Q: What does r2SCAN+SOC give for electrons in the conduction band of elpasolite K₂LiAlF₆?
A: The maximum PF/τ at 300 K is 3.1 ×10¹⁰ W/(m K² s), the maximum PF/τ at 600 K is 8.8 ×10¹⁰ W/(m K² s) and the maximum PF/τ at 900 K is 16 ×10¹⁰ W/(m K² s).

Task: estimate the r2SCAN result for ScMn₂Ga₅ [I4/mmm].
Answer: E_form -0.37 eV atom⁻¹

Q: What does r2SCAN+SOC give for electrons in the conduction band of BaCa₂BiAs [P4mm]?
A: The maximum PF/τ at 300 K is 9.1 ×10¹⁰ W/(m K² s), the maximum PF/τ at 600 K is 25 ×10¹⁰ W/(m K² s) and the maximum PF/τ at 900 K is 43 ×10¹⁰ W/(m K² s).

Task: estimate the HSE06+SOC result for holes in the valence band of Sr₂TaO₃N [Cmcm].
Answer: thermoelectric power (TEP) at 600 K with doping of 1e+18 per cubic centimetre 592 μV K⁻¹, thermoelectric power (TEP) at 600 K with doping of 1e+19 per cubic centimetre 394 μV K⁻¹, thermoelectric power (TEP) at 600 K with doping of 1e+20 per cubic centimetre 197 μV K⁻¹ and thermoelectric power (TEP) at 600 K with doping of 1e+21 per cubic centimetre 41 μV K⁻¹

Task: estimate the HSE06+SOC result for AgGa₅Se₄S₄ [P4̄2m].
Answer: ratio of a-axis electrical conductivity to relaxation time at 900 K without doping 0.00095 ×10¹⁸ per Ω m s and c-axis electrical conductivity per relaxation time σ/τ of the undoped material at 900 K 0.00060 ×10¹⁸ per Ω m s

Q: What does r2SCAN give for TlBS₂ [R3̄m] (at 300 K)?
A: The κ_lat (a axis) is 1.1 W/m·K, the κph ∥ b is 1.1 W/m·K and the c-axis phonon thermal conductivity kph is 0.32 W/m·K.

Task: estimate the r2SCAN result for Ag₂BeSnS₄ [I4̄2m].
Answer: √⟨u_c²⟩ of S at 298 K 0.109 Å and rms displacement of S perpendicular to c at 298 K 0.112 Å

Q: What does HSE06+SOC give for holes in the valence band of Ba₃TeS₂ [P3̄m1]?
A: The thermoelectric power (TEP) at 300 K with doping of 1e+18 per cubic centimetre is 474 μV K⁻¹, the thermoelectric power (TEP) at 300 K with doping of 1e+19 per cubic centimetre is 280 μV K⁻¹, the thermoelectric power (TEP) at 300 K with doping of 1e+20 per cubic centimetre is 114 μV K⁻¹ and the thermoelectric power (TEP) at 300 K with doping of 1e+21 per cubic centimetre is 25 μV K⁻¹.

Q: What does r2SCAN give for epsilon-VO(PO₄) [Cc]?
A: The average volume per atom is 11.7 Å³/atom.
Measurements on VO(PO4) (Pnma) find a volume of 11.87 Å³/atom (diffraction).

Task: estimate the r2SCAN+rVV10 result for CsEuAsS₃ [P2₁/c] (at 300 K).
Answer: κL ∥ a (within one 100 nm grain) 0.34 W/m·K, κL along b in a single 100 nm grain 0.39 W/m·K and lattice thermal conductivity κL of an individual 100 nm crystallite along the c axis 0.36 W/m·K

Task: estimate the HSE06 result for Na3NpO4(OH)2·6H2O [C2/c].
Answer: optical dielectric constant 2.47, index of refraction (n) 1.57, birefringence Δn 0.091, R (below Eg) 0.049 and high-frequency polarizability α∞ 21.4 Å³ per formula unit

Q: What does r2SCAN+SOC give for holes in the valence band of Al₄CO₄ [Cmc2₁] (remark: The holes are so heavy that they may hop rather than move in bands, which the calculation assumes)?
A: The thermoelectric power (TEP) at 900 K with doping of 1e+18 per cubic centimetre is 885 μV K⁻¹, the thermoelectric power (TEP) at 900 K with doping of 1e+19 per cubic centimetre is 686 μV K⁻¹, the thermoelectric power (TEP) at 900 K with doping of 1e+20 per cubic centimetre is 488 μV K⁻¹ and the thermoelectric power (TEP) at 900 K with doping of 1e+21 per cubic centimetre is 289 μV K⁻¹.

Q: What does r2SCAN+U and HSE06 give for Mg₁₄ZnVO₁₆ [Pmmm]?
A: The strongest IR peak position is 391 cm^-1, the intensity of the strongest IR band is 5005 km/mol, the total intensity of the IR-active modes is 19117 km/mol and the maximum polar-mode LO frequency ωLO is 712 cm^-1.

Q: What does r2SCAN give for RbIO2F2 [Pca21] (remark: signs depend on the cell's orientation)?
A: The piezoelectric modulus e15 is 0.11 C/m2, the piezoelectric modulus e24 is 0.06 C/m2, the piezoelectric modulus e31 is 0.04 C/m2, the piezoelectric modulus e32 is 0.09 C/m2 and the piezoelectric modulus e33 is 0.50 C/m2.

Task: estimate the r2SCAN+rVV10 result for YAlSe₃ [Cmc2₁] (at 600 K).
Answer: κ_lat (a axis) 3.3 W/m·K, κph ∥ b 0.42 W/m·K and c-axis phonon thermal conductivity kph 1.9 W/m·K

Q: What does r2SCAN+SOC give for holes in ZnBeSe2 [I-42d]?
A: The thermoelectric power (TEP) at 300 K with doping of 1e+18 per cubic centimetre is 498 μV K⁻¹, the thermoelectric power (TEP) at 300 K with doping of 1e+19 per cubic centimetre is 304 μV K⁻¹, the thermoelectric power (TEP) at 300 K with doping of 1e+20 per cubic centimetre is 133 μV K⁻¹ and the thermoelectric power (TEP) at 300 K with doping of 1e+21 per cubic centimetre is 46 μV K⁻¹.